Simulation summary

According to MACE-MPA-0 (machine-learned potential), VNbO4 in Cmmm has a volume of 12 Å³/atom. According to LDA, Cd3S2Se in P2/m has a formation energy of -0.5 eV/atom. At the PBEsol level, LiSrAlF6 in P312 (constrained to the LiCaAlF6 lattice) (remark: without LO-TO splitting) shows a highest zone-center phonon frequency of 623 cm-1. According to PBEsol, Ca2ZrTiO6 in P4mm has an elastic constant C44 of 32.34 GPa, a Poisson's ratio (Hill average) of 0.322, a longitudinal speed of sound in a polycrystal of 6.582 km/s, a transverse speed of sound in a polycrystal of 3.370 km/s and an elastic Debye temperature of 480.2 K. At the PBE+D2 level, Cd2SeTe in P3m1 (-1.5% biaxial strain in the (0001) plane) (remark: doubtful: the gap is so narrow that the bands may be crossed or inverted) shows a theoretical band gap of 0.1 eV. According to PBEsol, 4H-ZnS (initial symmetry P63mc, configuration 1) (remark: doubtful: it includes the strain energy of another functional's geometry) has a formation energy of -0.8 eV/atom. Experimentally, ZnS (sphalerite, F-43m) has a formation enthalpy of -1.068 eV/atom (298 K). According to PBE, PbZnTe2 in P-4m2 has a lowest optical phonon at the zone centre (negative if imaginary) of 33.80 cm⁻¹. At the r2SCAN+D4 level, Sb2Te3 in R-3m shows a volume of 33 Å³/atom. Experimentally, it has a volume of 31.24 Å³/atom (diffraction). According to GFN1-xTB (tight binding), B2NAs in P-6m2 (remark: doubtful: it relaxed to a cell whose proportions differ from the given one's by over 8%) has a volume of 12 Å³/atom. According to r2SCAN, Ga2SbI in P-6m2 has a density of states within about 0.2 eV of the Fermi level of 0.324 states/eV per atom. At the optB86b-vdW level, Zr2TiPdSi4 in Pm ([001] axis strained uniaxially by +4.5%) shows a density of states within about 0.2 eV of the Fermi level of 0.433 states/eV per atom. At the PBE+D3(BJ) level, Hf3ZrSe8 in C2/m (+2% equibiaxial strain in (100), other strain components zero) (remark: doubtful) shows a mean electron effective mass of 0.47 m_e. At the PET-OMat-S (machine-learned potential) level, TlSbTe2 in R-3m shows an elastic constant C44 of 19.44 GPa, a Poisson's ratio (Hill average) of 0.299, a longitudinal speed of sound in a polycrystal of 2.561 km/s, a transverse speed of sound in a polycrystal of 1.371 km/s and an elastic Debye temperature of 139.4 K. At the MACE-MPA-0 (machine-learned potential) level, Eu2AgCuP2 in P-6m2 shows a bulk modulus of 66 GPa. According to PBEsol, TiMoN2 in P-6 ((0001) in-plane biaxial strain of +4.5%) has a density of states within about 0.4 eV of the Fermi level of 0.208 states/eV per atom, an energy relative to the unstrained cell of 79.15 meV/atom and a mean in-plane stress, positive in tension of 25.93 GPa. According to PBE, Ti4Si3C in Fmmm (remark: doubtful: it includes the strain energy of another functional's geometry) has a formation energy of -0.1 eV/atom.